{"formula": "Au₂Rb₅CsBr₄", "sg": "C2/m, no. 12", "case": "ε_biax = -0.5% in the (001) plane", "xc": "BEEF-vdW", "theoretical band gap [eV]": 3.28}
{"formula": "FeInCaF₆", "sg": "P312, no. 149", "xc": "r²SCANh", "theoretical band gap [eV]": 2.46}
{"formula": "KSbS2", "sg": "C2/c", "case": "+0.75% uniaxial strain along [010]", "xc": "B1WC", "theoretical band gap [eV]": 2.41, "observed": "unstrained KSbS2 (C2/c): band gap = 1.67 eV (polycrystal, 300 K, database entry flagged as not calculated)"}
{"formula": "Ag₃CuNa₂Cl₆", "sg": "C2, no. 5", "xc": "SCAN+rVV10", "theoretical band gap [eV]": 1.26}
{"formula": "Mo₃SSe₂Te₃", "sg": "P3m1, no. 156", "xc": "r²SCAN+rVV10", "theoretical band gap [eV]": 0.00}
{"formula": "wurtzite cadmium oxide", "sg": "P6₃mc, no. 186", "case": "uniaxial [11̄00] strain of +2%", "xc": "HSE", "theoretical band gap [eV]": 0.87, "observed": "unstrained CdO (Fm-3m): optical gap = 2.3 eV"}
{"formula": "Mg₂SrSb₂O₈", "sg": "R3̄, no. 148", "xc": "DD-r²SCANH", "theoretical band gap [eV]": 5.13}
{"formula": "PbSi₆C₇", "sg": "I4̄m2, no. 119", "xc": "HSE", "theoretical band gap [eV]": 1.52}
{"formula": "TaZrB₄", "sg": "P6/mmm, no. 191", "case": "(1,1) superlattice", "xc": "GAM", "theoretical band gap [eV]": 0.00}
{"formula": "corundum-type In2O3", "sg": "R-3c", "case": "+1.5% biaxial strain in the (11-20) plane", "xc": "HSE", "theoretical band gap [eV]": 2.59, "observed": "unstrained In2O3 (corundum (α), R-3c): optical gap = 3.7 eV"}
{"formula": "indium(III) sulfide (In₂S₃)", "sg": "R3̄c, no. 167", "case": "+4.5% shear, axes [0001] and [11̄00]", "xc": "r²SCAN+rVV10", "theoretical band gap [eV]": 1.09, "observed": "unstrained In2S3 (I41/amd): band gap = 2.12 eV (powder, optical characterisation)"}
{"formula": "NiAs-type TiSe", "sg": "P63/mmc", "xc": "r²SCAN+rVV10", "theoretical band gap [eV]": 0.00}
{"formula": "Zn₅MgS₂Se₄", "sg": "Cm, no. 8", "case": "uniaxial [001] strain of -1%", "xc": "HSE", "theoretical band gap [eV]": 2.77}
{"formula": "ScPtGa", "sg": "P-62m", "xc": "r²SCAN+SOC", "theoretical band gap [eV]": 0.00}
{"formula": "AuSn", "sg": "R-3m", "xc": "HSE", "theoretical band gap [eV]": 0.00, "observed": "AuSn (B8_1, P63/mmc): band gap = 0 eV (a metal, no gap)"}
{"formula": "SnMgPb₂Te₄", "sg": "P4mm, no. 99", "case": "lattice fixed to that of Pb₂CdSnTe₄", "xc": "HSE", "theoretical band gap [eV]": 0.52}